When BaSrTi2O6 (BST50) (P4/mmm) is calculated with r2SCAN, the V/N is 12.4 Å^3/atom. We ran PBE on beta1-divanadium hydride and found that its V/N is 9.7 Å^3/atom. We ran SevenNet-l3i5 (machine-learned potential) on MnFe3 (Cmmm) and found that its V/N is 10.8 Å^3/atom. We ran PBE on CoNiSi4 (P4/mmm) (+1% axial strain in the [001] direction) and found that its V/N is 13.0 Å^3/atom. We ran PBE on η2-AlCu (C2/m) (+3% uniaxial strain along [001]) and found that its V/N is 14.5 Å^3/atom. In experiments on unstrained AlCu (C2/m), the volume is 14.03 Å³/atom (diffraction). We ran PBEsol on K2Zn3Te4 (P-43m) (under 1 GPa) and found that its V/N is 34.0 Å^3/atom. When W2Ta (P-3m1) is calculated with PET-OMat-S (machine-learned potential), the V/N is 16.7 Å^3/atom. We ran LDA on cinnabar (HgS) (P3221) (-2% biaxial strain in the (0001) plane) and found that its V/N is 21.3 Å^3/atom. Measurements on unstrained HgS (P3221) find a volume of 23.55 Å³/atom (diffraction). When TiCoNi2Al2 (Amm2) is calculated with AM05, the V/N is 12.1 Å^3/atom. We ran PET-OMat-S (machine-learned potential) on ScTaMo4 (F-43m) and found that its V/N is 17.6 Å^3/atom. When Sn3Ge5 (Cm) is calculated with GFN1-xTB (tight binding), the V/N is 26.2 Å^3/atom. We ran MACE-MPA-0 (machine-learned potential) on Hg3STe2 (P-3m1) and found that its V/N is 27.0 Å^3/atom. When W5MoN6 (Imm2) is calculated with PET-OMAD-S (machine-learned potential), the V/N is 10.1 Å^3/atom. When WMoO6 (Amm2) ((001)-plane biaxial strain: +3%) is calculated with vdW-DF-C09, the V/N is 12.5 Å^3/atom. When FeCoZnSi (F-43m) is calculated with BLYP, the V/N is 12.8 Å^3/atom. When PbCdSeTe (Amm2) is calculated with SevenNet-l3i5 (machine-learned potential), the V/N is 30.8 Å^3/atom.